Simulation summary

With hybrid DFT (HSE06), we obtain for Li2InAlSeS3 in P1 a calculated energy band gap of 3.75 eV. With PBEsol+D3(BJ), we obtain for Li2In2TeSe3 in C2 a calculated energy band gap of 1.45 eV. Calculations on CrSeTe in P3m1, no. 156 with HSE03 yield a calculated energy band gap of 0.00 eV. Calculations on the cadmium hafnium oxide Cd₂HfO₄ in C2/m, no. 12 with rSCAN yield a calculated energy band gap of 2.16 eV. Calculations on B2 rhodium aluminide ((111) biaxial strain, ε = +2%) with hybrid DFT (HSE06) yield a calculated energy band gap of 0.00 eV. Calculations on GeSb (germanium antimonide) in Fm3̄m, no. 225 (at the lattice parameters of AuSb) with SCAN+rVV10 yield a calculated energy band gap of 0.00 eV. With evGW0@r2SCAN, we obtain for Ag2MgGeSe2Te2 in C2 a calculated energy band gap of 1.03 eV. Calculations on Bi₂WO₆ (bismuth tungsten oxide) in Aea2, no. 41 (at 4 gigapascals) with DFT (r2SCAN) (remark: doubtful: two programs disagree under PBEsol) yield a calculated energy band gap of 2.23 eV. Calculations on Ba₄Au₂CuAgAs₄ in Imm2, no. 44 with HSEsol yield a calculated energy band gap of 0.00 eV. With HSE12s, we obtain for Nb2W3Al in R-3m (on the lattice of Nb2V3Al) a calculated energy band gap of 0.00 eV. With hybrid DFT (HSE06), we obtain for BeMg₄SSe₄ in R3m, no. 160 a calculated energy band gap of 3.58 eV. With hybrid DFT (HSE06), we obtain for CaSnO₃ (calcium metastannate) in R3̄, no. 148 a calculated energy band gap of 4.82 eV. When CaSnO3 (R-3) is measured, the band gap is 4.4 eV (powder, optical absorption). Calculations on the zinc molybdenum oxide Zn₃MoO₆ in R3, no. 146 ((0001) biaxial strain, ε = +1%) with RS-DDH yield a calculated energy band gap of 3.52 eV. With hybrid DFT (HSE06), we obtain for the cadmium zinc selenide CdZn₂Se₃ in P31m, no. 157 a calculated energy band gap of 2.00 eV. Calculations on GeSeS in P2/m, no. 10 (at the lattice parameters of SiSeS) with r2SCAN+D3(BJ) yield a calculated energy band gap of 0.00 eV. Calculations on the magnesium zirconium nitride Mg₂ZrN₂ in P3̄m1, no. 164 (uniaxially strained by -2% along [0001]) with hybrid DFT (HSE06) yield a calculated energy band gap of 0.00 eV. With hybrid DFT (HSE06), we obtain for Al₄AsSb₃ in P3m1, no. 156 (uniaxially strained by +1.5% along [0001]) a calculated energy band gap of 0.93 eV. Calculations on intermetallic TiWCoCu in Pmmm, no. 47 with HISS yield a calculated energy band gap of 0.00 eV. Calculations on Cd₂Hg₂ZnSTe₄ in Cm, no. 8 with hybrid DFT (HSE06) yield a calculated energy band gap of 0.78 eV. Calculations on intermetallic HfRe in Pm3̄m, no. 221 (at the lattice parameters of TiRe) with hybrid DFT (HSE06) yield a calculated energy band gap of 0.00 eV. With hybrid DFT (HSE06), we obtain for HgAl2Se4 in P-42m a calculated energy band gap of 1.90 eV. Calculations on the yttrium vanadium copper telluride YVCu₂Te₄ in P2/m, no. 10 with hybrid DFT (HSE06) (remark: doubtful) yield a calculated energy band gap of 0.38 eV. Calculations on the copper chromium scandium oxide Cu₂CrScO₄ in P2/m, no. 10 (at the lattice parameters of Cu₂CrGaO₄) with hybrid DFT (HSE06) yield a calculated energy band gap of 3.35 eV. Calculations on Ba₂AlO₃Cl in P4/nmm, no. 129 with hybrid DFT (HSE06) yield a calculated energy band gap of 4.63 eV.